| crystal | space group | system | theory | remark | result | experiment |
|---|---|---|---|---|---|---|
| NiInF6 | R-3, No. 148 | - | PBEsol+DMFT | - | maximum long-time d-shell magnetic moment in the paramagnetic phase 2.812 μ_B; max. instantaneous d moment 2.841 μ_B | - |
| GaAlZnO4 | Imma, No. 74 | - | r²SCAN+D4 | - | total (electronic + ionic) dielectric constant 9.4 | - |
| HgCu2SiSe2Te2 | C2, No. 5 | - | PET-MAD-S 1.6 (machine-learned potential) | without LO-TO splitting | highest optical phonon frequency at Γ 376 cm⁻¹ | - |
| InBaSr2 | P4mm, No. 99 | - | GGA-PBEsol | - | elastic constant C13 13.23 GPa; elastic constant C33 19.99 GPa; elastic constant C44 13.00 GPa; VRH Poisson's ratio 0.252; polycrystalline longitudinal sound velocity 2.716 km/s; vt (polycrystal) 1.565 km/s | - |
| Zn2HgMg2Se5 | R3m, No. 160 | - | PET-OMat-S+D3(BJ) (machine-learned potential) | - | average volume per atom 25.2 Å^3/atom | - |
| Rb2KPdCl2F4 | I4/m | - | GGA-PBEsol | doubtful: the cell and its end members may not have kept one structure | enthalpy of mixing ΔH_mix from the I4/m end members Rb2KPdF6 and Rb2KPdCl6 25.91 meV atom⁻¹ | - |
| NaBrCl2 | R-3m, No. 166 | - | GGA-PBEsol | doubtful | c-axis lattice parameter 11.59 Å | - |
| InB3P2Sb2 | P-4m2, No. 115 | - | r²SCAN | doubtful: the gap is so narrow that the bands may be crossed or inverted | calculated minimum direct energy gap 0.037 eV | - |
| hcp ruthenium | - | - | GGA-PBEsol | - | DOS within ~0.4 eV of EF 0.805 states/eV per atom; Voigt–Reuss–Hill shear modulus 213.4 GPa; modulus of elasticity (Hill average) 532.4 GPa; elastic constant C11 627.6 GPa; elastic constant C12 206.6 GPa; elastic constant C13 198.6 GPa | shear modulus 191.1 GPa (single crystal, Hill average of measured single-crystal constants), Young's modulus 414 GPa (annealed), C11 563 GPa (hexagonal, single crystal, 298 K), C12 187.4 GPa (hexagonal, single crystal, 293 K, ultrasonic), C13 167.4 GPa (hexagonal, single crystal, 293 K, ultrasonic) |
| Al3Ga4N7 | R3m, No. 160 | - | PET-OMat-S (machine-learned potential) | without LO-TO splitting | highest optical phonon frequency at Γ 738 cm⁻¹ | - |
| SnMgPd | F-43m, No. 216 | - | GGA-PBEsol | - | elastic constant C44 29.91 GPa; VRH Poisson's ratio 0.346; polycrystalline longitudinal sound velocity 4.332 km/s; vt (polycrystal) 2.103 km/s; elastic-constant Debye temperature TD 256.7 K | - |
| Sr2Fe2MnCoSi4 | C222 | - | GGA-PBEsol | - | DOS within ~0.4 eV of EF 0.830 states/eV per atom; spin polarization P close to the Fermi level -22.44 %; highest Γ-point phonon frequency of the simulation cell 413.5 cm⁻¹; largest local magnetic moment (spin contribution) 1.562 μ_B; enthalpy of mixing ΔH_mix from the I-4m2 end members SrFeCoSi2 and SrFeMnSi2 19.87 meV atom⁻¹ | - |
| SrTe2 | C2/c, No. 15 | - | GGA-PBEsol | - | average volume per atom 35.1 Å^3/atom | - |
| HgMgGe2As3P | P1, No. 1 | - | r²SCAN | - | hole conductivity effective mass (directional harmonic mean) 0.145 m_0 | - |
| BiNiSe | Pmn21, No. 31 | - | GGA-PBEsol | - | bulk elastic modulus 96 GPa | - |
| anatase (titanium dioxide) | - | +2% biaxial strain in the (100) plane | r²SCAN | without LO-TO splitting | highest optical phonon frequency at Γ 650 cm⁻¹ | unstrained TiO2 (anatase, I41/amd): highest zone-centre phonon 639 cm⁻¹ (powder, Raman) |
| VZrSb | I4/mmm, No. 139 | - | r²SCAN+D3(BJ)-ATM | - | DOS within ~0.2 eV of EF 0.567 states/eV per atom | - |
| Cu2Pt | P-3m1, No. 164 | - | EAM (force field) | - | minimum optical phonon frequency ω_min at the Γ point (imaginary modes negative) 69.84 cm⁻¹ | - |
| Sr2CuO4 | I4/mmm | at 8 GPa | HSE | - | DOS within ~0.2 eV of EF 0.087 states/eV per atom | - |
| Sr2Lu2Cu2Se3S3 | Cm | +3% uniaxial strain along [010], other dimensions held | PBEsol+D3(BJ) | - | calculated minimum direct energy gap 1.353 eV | - |
| GaIn4AsSb4 | R3m, No. 160 | - | SCAN | - | DOS within ~0.2 eV of EF 0.044 states/eV per atom | - |
| Co2TaAs2 | P-3m1, No. 164 | - | GGA-PBEsol | - | DOS within ~0.2 eV of EF 0.639 states/eV per atom; Voigt–Reuss–Hill shear modulus 62.29 GPa; modulus of elasticity (Hill average) 168.8 GPa; elastic constant C11 281.0 GPa; elastic constant C12 151.8 GPa; elastic constant C13 149.4 GPa | - |
| Pd4PtNiMg6 | I4/mmm, No. 139 | -1.6% uniaxial strain along [001] | r²SCAN | - | minimum optical phonon frequency ω_min at the Γ point (imaginary modes negative) 83.81 cm⁻¹ | - |
| MgCd2Se3 | Cmc21 | -2% biaxial strain in the (001) plane | GGA-PBEsol | without LO-TO splitting | highest optical phonon frequency at Γ 288 cm⁻¹ | - |